First-principles data

Calculations on Na3WO4Cl in P4/nmm with DFT (r2SCAN) yield a volume of 16.6 A^3/atom. In the lab, Na3WO4Cl (P4/nmm) shows a volume of 16.83 Å³/atom (293 K, diffraction).
Calculations on rock-salt stannous telluride with DFT (r2SCAN) yield a volume of 32.4 A^3/atom. In the lab, it shows a volume of 31.55 Å³/atom (diffraction).
With r2SCAN with independent particles and HSE06's gap, we obtain for rhombohedral tetraboron carbide (geometry optimized with r2SCAN) an ion-clamped dielectric constant of 7.50.
Calculations on barium manganese arsenide in No. 139 with revPBE yield a cell parameter a of 4.153 Å and a lattice constant c of 13.485 Å. Measurements on BaMn2As2 (I4/mmm) find a = 4.168, c = 13.468 Å (tetragonal ThCr2Si2-type, 300 K, neutron powder diffraction).
With PBE0, we obtain for cubic perovskite potassium metatantalate a computed minimum direct band gap of 4.97 eV. In the lab, it shows a smallest direct gap of 4.35 eV (single crystal, spectroscopic ellipsometry).
With DFT (PBE), we obtain for Cs₃Cu₂I₅ in No. 62 a formation energy per atom of -1.02 eV per atom.
Calculations on rhombohedral titanous fluoride with DFT (r2SCAN) yield a net magnetic moment μ of 0.25 μB/atom.
With r2SCAN+D3, we obtain for potassium triniobate in No. 63 (remark: the highest polar mode's) a zone-center transverse-optic mode frequency ω_TO of 999 cm^-1.
Calculations on Pb₂NbO₂(SeO₃)₂Cl in No. 4 with DFT (LDA) yield a formation energy per atom of -1.68 eV per atom.
Calculations on post-perovskite calcium iridate with r2SCAN+D3 yield a bulk elastic modulus of 185 GPa. In the lab, CaIrO3 (Cmcm) shows a bulk modulus of 181 GPa (single crystal, single-crystal compression to 8 GPa).
Calculations on Nb4AlC3 in P63/mmc with optB88-vdW yield a formation energy per atom of -0.62 eV per atom.
With HSEsol, we obtain for lacunar spinel AlV₄S₈ in No. 216 a net magnetic moment μ of 0.54 μB/atom.